First-principles data

Crystal, Space group, System, Method, Remark, Result, measured
BaSrHf2O6, P4/mmm, -, LDA, -, mean electron effective mass 0.44 electron masses, -
MgCdZn₂O₄, "P3m1, trigonal", "uniaxial [1-100] strain of -3%, laterally clamped", PBEsol, -, mean distance to the nearest neighbour 1.973 Å; shortest distance from Mg to its first shell of neighbours 1.939 Å; longest distance from Mg to its first shell of neighbours 1.973 Å, -
nitratine (nitrate of soda), -, -1% [11-20] uniaxial strain, PBE, -, "energy relative to the unstrained cell 0.152 meV/atom; uniaxial stress, positive in tension -0.369 GPa", -
SrCaTa₂O₆, "I-42m, tetragonal", -, MACE-MPA-0 (machine-learned potential), -, volume 13.0 Å³ per atom, -
ScAlN₂, "P4/mmm, tetragonal", -, r²SCAN, -, bulk modulus 232 GPa, -
LiCu3Ru2S6, C2/m, -, MS2, doubtful: it includes the strain energy of another functional's geometry, formation energy -0.24 eV per atom, -
WSSe, -, "two-dimensional crystal, under an in-plane biaxial strain of +0.5%", Stillinger-Weber (force field), -, "energy relative to the unstrained cell 0.710 meV/atom; mean in-plane stress, positive in tension 0.755 N/m", -
LaLuN₂, "P4/mmm, tetragonal", -, AM05, -, lowest optical phonon at the zone centre (negative if imaginary) -381.9 cm⁻¹, -
elemental silicon, "Pm-3m, cubic", -, LDA, -, density of states within about 0.2 eV of the Fermi level 0.423 states/eV per atom; mean Fermi velocity 13.16 10⁵ m/s, -
ScN, P63/mmc, -, LDA, doubtful: the gap is so narrow that the bands may be inverted, mean electron effective mass 0.31 electron masses, -
SrCu₂B₂O₆, "I4/mcm, tetragonal", -, WC, not the ground state, volume 12.2 Å³ per atom, volume = 12.25 Å³/atom (diffraction)
bismoclite (bismuth(III) oxychloride), -, 6 GPa, GW (G₀W₀@PBEsol), -, computed band gap 3.67 eV, "BiOCl (tetragonal, P4/nmm) at ambient pressure: band gap = 3.2 eV"
CdHgTe₂, "P-4m2, tetragonal", -, PBE+D3, -, volume 34.7 Å³ per atom, -
SnPb4SeTe4, R3m, -, rev-vdW-DF2, -, density 7.731 g/cm³; mean distance to the nearest neighbour 3.189 Å; lattice constant a 4.536 Å; lattice constant c 55.58 Å; mean distance from the Pb site to its 6 nearest neighbours 3.230 Å, -
ZnAg₃, "P6₃/mmc, hexagonal", -, r²SCAN, -, density 9.795 g/cm³; mean distance to the nearest neighbour 2.822 Å; lattice constant a 5.689 Å; lattice constant c 4.706 Å; mean distance from the Ag site to its 12 nearest neighbours 2.859 Å, -
Ga₂SeS, "P-3m1, trigonal", -, PBE+D3, -, volume 23.7 Å³ per atom, -
Sc₂Ge₂Se₅, -, "two-dimensional crystal, under an in-plane biaxial strain of -1%", r2SCAN+rVV10, -, ionization potential 5.66 eV, -
HfTa₂Nb₂C₅, "P-1, triclinic", "chemically ordered, P-1", PET-OMAD-S (machine-learned potential), -, bulk modulus 278 GPa, -
In6PAs5, P3m1, +2.4% biaxial strain in the (0001) plane, GFN1-xTB (tight binding), -, lowest optical phonon at the zone centre (negative if imaginary) 13.18 cm⁻¹, -
Cu₂CoAl, "P-3m1, trigonal", -0.75% [0001] uniaxial strain, EAM (force field), -, "energy relative to the unstrained cell 0.308 meV/atom; uniaxial stress, positive in tension -1.055 GPa", -
Ag₂TaNbO₆, "R-3, rhombohedral", -, SevenNet-l3i5 (machine-learned potential), -, elastic constant C44 59.32 GPa; Poisson's ratio (Hill average) 0.339; longitudinal speed of sound in a polycrystal 5.659 km/s; transverse speed of sound in a polycrystal 2.790 km/s; elastic Debye temperature 401.1 K, -
Fe₄PbSi₃, "R3, rhombohedral", -, LDA, -, formation energy -0.18 eV per atom, -
Sb, Pm-3m, -, PBEsol, -, density of states within about 0.2 eV of the Fermi level 0.477 states/eV per atom; mean Fermi velocity 15.99 10⁵ m/s, -
SnVS₂Te₂, "P-6m2, hexagonal", -, optB86b-vdW, -, density of states within about 0.2 eV of the Fermi level 0.338 states/eV per atom; spin polarisation near the Fermi level -17.94 %; largest spin moment on one atom 0.840 μB, -
Sr₂MnSnO₆, "I4/m, tetragonal", -, PBEsol+U, -, net magnetic moment 0.30 μB per atom, -
Al₃As₂Sb, "Cm, monoclinic", -, PET-OMAD-S (machine-learned potential), -, formation energy -0.30 eV per atom, -
Gd₂Ru₃Si₅, "Ibam, orthorhombic", -, PBE+U, -, formation energy -0.81 eV per atom, -
ZrPtSi₂, "Pmn2₁, orthorhombic", -, LDA, -, computed band gap 0.00 eV, -
Ga4P3As, Amm2, -, PBE, -, computed smallest direct gap 1.378 eV, -
zinc metasilicate ilmenite, -, -, PBE, -, shear modulus (Hill average) 57.79 GPa; Young's modulus (Hill average) 156.6 GPa; energy relative to the Ibam structure 116.8 meV/atom; Poisson's ratio (Hill average) 0.354, -
Cd₃BiO₈, "R-3m, rhombohedral", -, PBE, doubtful, density of states within about 0.4 eV of the Fermi level 1.297 states/eV per atom, -
lutetium sesquioxide, "P-3m1, trigonal", -, PW91, -, volume 12.4 Å³ per atom, Lu2O3 (I213): volume = 13.94 Å³/atom (diffraction)